DFT results

- Mo3Hf3GeAs2 (P-62m): r2SCAN spin polarization P of the electric current (P < 0 for minority spin) 0.0 %, lowest plasma frequency ω_p along any direction 1.75 eV, ħω_p (largest principal component) 3.30 eV, ρλ 23.2 10⁻¹⁶ Ω m², ρλ figure of merit along the optimum axis 12.3 10⁻¹⁶ Ω m², ρ_0λ along the worst transport axis 41.6 10⁻¹⁶ Ω m²
- ZrBr4 (P2/c): r²SCAN+rVV10 formation energy per atom -1.58 eV atom⁻¹ [experimental value: ZrBr4 (Pa-3): formation enthalpy = -760.7 kJ/mol, or -1.577 eV/atom (single crystal, 298.15 K, solution calorimetry)]
- CuY3O6 (C2/m): r²SCAN+rVV10 cell volume per atom 13.6 Å³/atom
- MgTe (P6_3/mmc): r²SCAN+rVV10, averaged at 300 K mean hole effective mass m_h* 0.36 m₀
- α-Li2O: HSE06 calculated minimum direct energy gap 7.19 eV, calculated density 2.08 g/cm^3, energy relative to competing phases -710 meV per atom [experimental value: density = 2013 kg/m³ (298 K)]
- AlInP2Se8 (P222): optB86b-vdW cell volume per atom 29.4 Å³/atom
- demicheleite-(Cl) (BiSCl) (Pnma): r²SCAN+rVV10, averaged at 300 K mean hole effective mass m_h* 0.94 m₀
- Ti3GeN2 (R3m): r2SCAN formation energy per atom -1.49 eV atom⁻¹
- SrHgO2 (R-3m): HSE06, of the electrons alone, at long wavelengths birefringence Δn 0.257, n 1.816
- NbPdGe (Pnma): r2SCAN spin polarization P of the electric current (P < 0 for minority spin) 0.0 %, lowest plasma frequency ω_p along any direction 2.51 eV, ħω_p (largest principal component) 2.82 eV, ρλ 19.8 10⁻¹⁶ Ω m², ρλ figure of merit along the optimum axis 18.3 10⁻¹⁶ Ω m², ρ_0λ along the worst transport axis 23.6 10⁻¹⁶ Ω m²
- OsMgLu2 (P4/mmm): PBEsol formation energy per atom -0.23 eV atom⁻¹
- Al2Pt2Y (P4/nmm): r2SCAN spectral bandwidth of optical hyperbolicity 0.00 eV, chroma √(a*² + b*²) 15, CIE L* 81, a* (CIE 1976 L*a*b*) -2, b* color value (+ yellow, − blue) 15, plasma energy (minimum over polarisation directions) 2.68 eV
- ScBaTe2 (P6_3/mmc): a learned potential, which relaxed it where DFT didn't relaxed volume (MLIP only) 31.75 Å³/atom, energy of formation from structural optimisation using only a machine-learning force field -1.595 eV atom⁻¹, energy above hull (E_hull) from relaxation with only a machine learning interatomic potential 108 meV per atom
- MgTeCl6 (P-31m): an independent-particle absorption spectrum (r²SCAN+rVV10, shifted to G0W0's gap) 230 nm birefringence 0.546, index of refraction n for 230 nm light 2.86, calculated offset of the absorption edge above E_g 0.05 eV
- SnTa2O6 (C2/c): r2SCAN calculated density 8.19 g/cm^3, energy relative to competing phases -31 meV per atom, cohesive energy E_c 6.73 eV atom⁻¹
- YTl2LiCl6 (R-3): r²SCAN+rVV10 highest Γ-point phonon frequency without LO–TO splitting 295 1/cm
- ScBa2SbO6 (Fm-3m): r2SCAN r2SCAN-calculated ε_inf 4.20
- MgSb2O4 (P21/c): r²SCAN, averaged at 300 K mean hole effective mass m_h* 2.07 m₀
- ScZn3NaO5 (P3m1): HSE06 calculated E_gap 3.30 eV
- SnPbI4 (P2_1/m), temperature: 300, doping: 20: scattering in proportion to the density of states in r²SCAN thermoelectric power for 10²⁰ electrons/cm³ at 300 K assuming a relaxation time inversely proportional to the density of states -143 μV/K, S (p = 10²⁰ cm⁻³, T = 300 K, τ⁻¹ ∝ DOS) 122 μV/K
- Ta2CuNaN4 (P-3m1): r2SCAN formation energy per atom -0.91 eV atom⁻¹
- IrRuSc2 (Fm-3m): anisotropic Eliashberg theory in r²SCAN anisotropic Migdal–Eliashberg critical temperature T_c calculated with r²SCAN 0.0 K
- Rb2ZrSnTe4 (C2/c): r²SCAN+rVV10 ε(0) 16.1
- Pd2HoGe2 (P4/nmm): PBEsol full-QHA α_V/3 at 300 K (PBEsol) 14.2 10⁻⁶/K, fraction of the positive contribution to thermal expansion canceled by modes with negative Grüneisen parameters at 300 K (PBEsol) 0.0 %
- Ge4As3P5 (Cm): r²SCAN+rVV10 hole effective mass in the heaviest direction 1.52 m₀, splitting between the top two valence bands at the VBM 0.19 eV, minimum interband spacing to the next-higher band over near-edge electron states 0.23 eV, smallest energy separation to the next band among states near the valence band maximum 0.04 eV, limited density-of-states mass m_de for electrons 1.77 m₀
- NpMgLi3O6 (C2): r2SCAN cell volume per atom 10.5 Å³/atom
- Zr3Sn (Pm-3m): PBEsol calculated density 7.58 g/cm^3, DOS(E_F) 1.22 per eV per atom
- FeTc2Ge (Fm-3m): r2SCAN cell volume per atom 13.4 Å³/atom
- Ge2TeSe (P6_3mc), temperature: 600, bands: hse06, carriers: holes, doping: 19: AMSET without the carriers' screening of phonons (r²SCAN's bands fitted to HSE06's, with spin-orbit coupling) AMSET hole mobility along the second-best axis at 600 K 84 cm²/Vs, POP share of the total hole scattering rate at 600 K (pure crystal) 89 %, polar optical phonon scattering rate of holes in the pure crystal at 600 K 42.0 per ps, σ (p = 10¹⁹ cm⁻³, 600 K, AMSET) 105 S/cm, AMSET-predicted Seebeck coefficient α at n_h = 10¹⁹ cm⁻³ and T = 600 K 306 μV/K
- PdBi2 (I4/mmm): r2SCAN calculated E_gap 0.00 eV [experimental value: band gap = 0 eV (a metal, no gap)]
- GaPrSb2 (C222_1): r²SCAN+rVV10 calculated density 7.01 g/cm^3, energy relative to competing phases 38 meV per atom, DOS(E_F) 0.21 per eV per atom
- Cu4NaS4 (P-3m1), wavelength: 633, thickness: 10: r²SCAN+rVV10, from the optical spectrum intraband plasma energy ħω_p 2.89 eV